Simulation summary

DFT-r2SCAN gives niobium subcarbide (#58) an average volume per atom of 14.0 Å3/atom.

r²SCAN+SOC predicts that HfMoNb2Ge2 (#107) has an average volume per atom of 17.4 Å3/atom.

r²SCAN+D3(BJ)-ATM gives alpha-gallia a relative total energy (C2/m phase taken as zero) of 11.79 meV/atom.

r²SCAN+D3(BJ) predicts that TeAsCl (#186) has a formation energy from the elements of -0.39 eV/atom.

Measurements on Se (P3221) find a smallest direct gap of 1.95 eV (at an unstated temperature). DD-PBE0 gives rhombohedral Se (R-3) a computed smallest valence-to-conduction band gap at the same k-point of 2.478 eV.

DFT-HSE06 predicts that Mg2PtRhCu4 (#139) has a DOS within ~0.4 eV of E_F of 0.215 states/eV per atom, a highest Γ-point phonon frequency of the simulation cell of 319.0 cm^-1 and a ΔE_mix vs. P4/mmm MgRhCu2 and P4/mmm MgPtCu2 of -2.849 meV/atom.

HSE03 predicts that HfMoSi2C4 (#156) (+1% biaxial strain in the (0001) plane) (remark: doubtful: the average over energy may be far from the value at the Fermi level itself, and can even change the other way) has a DOS within ~0.2 eV of E_F of 0.275 states/eV per atom.

DFT-HSE06 gives SrSnP (#129) (remark: without LO-TO splitting) an ω_max(Γ) of 360 cm^-1.

DFT-r2SCAN gives CuAl2PS2 (I-4m2) a lowest q = 0 optical phonon frequency ν_opt (minus sign if imaginary) of 88.77 cm^-1, a mean κ_lat (T = 300 K) of 10.77 W/(m K), a phonon thermal conductivity κ_ph in the plane normal to c at room temperature of 12.81 W/(m K) and an isotropic average of the lattice thermal conductivity tensor at room temperature in the absence of isotopic disorder of 10.82 W/(m K).

GFN1-xTB (tight binding) predicts that 4H-Ag (P63/mmc) (+2% biaxial strain in the (0001) plane, other dimensions held) (remark: without LO-TO splitting) has an ω_max(Γ) of 152 cm^-1.

DFT-r2SCAN gives Mg2TiAl (#123) a ρλ perpendicular to the c-axis of 14.10 10⁻¹⁶ Ω m² and a bulk resistivity × MFP, c direction of 22.14 10⁻¹⁶ Ω m².

DFT-PBEsol predicts that TaRu2Si (#123) has an average volume per atom of 13.8 Å3/atom.